{"compound": "YLa5Ge4", "space_group": "R-3", "method": "r2SCAN", "atomic volume [A^3/atom]": 29.8}
{"compound": "InRuCa2", "space_group": "P4/mmm", "method": "r2SCAN", "atomic volume [A^3/atom]": 23.5}
{"compound": "RuIn2O5", "space_group": "Cc", "method": "r2SCAN", "atomic volume [A^3/atom]": 12.2}
{"compound": "FeO", "space_group": "I41/acd", "method": "r2SCAN+U", "atomic volume [A^3/atom]": 12.1, "lab value": "FeO (R-3m): volume = 10.05 Å³/atom (10 K, diffraction)"}
{"compound": "AgCaSrF5", "space_group": "P4/nmm", "method": "r2SCAN", "atomic volume [A^3/atom]": 14.5}
{"compound": "RuSiO6", "space_group": "P-421m", "method": "r2SCAN+rVV10", "atomic volume [A^3/atom]": 12.5}
{"compound": "IrMnGe", "space_group": "P-62m", "method": "r2SCAN+rVV10", "atomic volume [A^3/atom]": 14.9}
{"compound": "NdCuMnTe3", "space_group": "Cmcm", "method": "r2SCAN", "atomic volume [A^3/atom]": 26.1}